Computed values

formula, symmetry, functional, result, experiment
CuBe₄N₃, No. 166, HSE06, calculated least direct gap 2.25 eV, -
WO3, P4/nmm, HSE06, calculated least direct gap 1.76 eV; calculated band gap with spin-orbit coupling 1.73 eV; density 6.94 g/cm³; energy above competing phases 8 meV/atom, "WO3 (P21/c): smallest direct gap 3.5 eV (direct optical gap, photoelectrochemical), band gap 2.8 eV (approximate), density 7.16 g/cm³ (crystalline, approximate)"
tetragonal spinel iron chromite, -, r²SCAN+U, calculated least direct gap 1.95 eV, "FeCr2O4 (Fddd): band gap 2.5 eV (single crystal, 10 K, optical conductivity onset from reflectivity)"
CsLi₃TiS₄, No. 2, HSEsol, calculated least direct gap 3.54 eV; calculated band gap with spin-orbit coupling 3.42 eV; density 2.73 g/cm³; energy above competing phases 30 meV/atom, -
InOsO₄, No. 18, HSE06, calculated least direct gap 1.55 eV, -
Rb2CuVO4, P-4, r2SCAN, calculated least direct gap 2.69 eV, -
MnGa(AsO₄)₂, No. 5, HSE06, calculated least direct gap 3.74 eV; density 3.62 g/cm³; energy above competing phases 47 meV/atom, -
Fr₄SnTe₄, No. 121, HSE06, calculated least direct gap 2.33 eV, -
NaLiTi₂H₂F₁₂, No. 1, HSE06, calculated least direct gap 6.66 eV, -
LiSrP, No. 187, r2SCAN, calculated least direct gap 1.52 eV, -
(NH₄)₂Rb₃Al₄TaF₂₂, No. 1, HSE06, calculated least direct gap 6.39 eV; density 3.28 g/cm³; energy above competing phases 22 meV/atom, -
dicalcium silicate (Ca₂SiO₄), No. 227, HSE06, calculated least direct gap 4.43 eV, -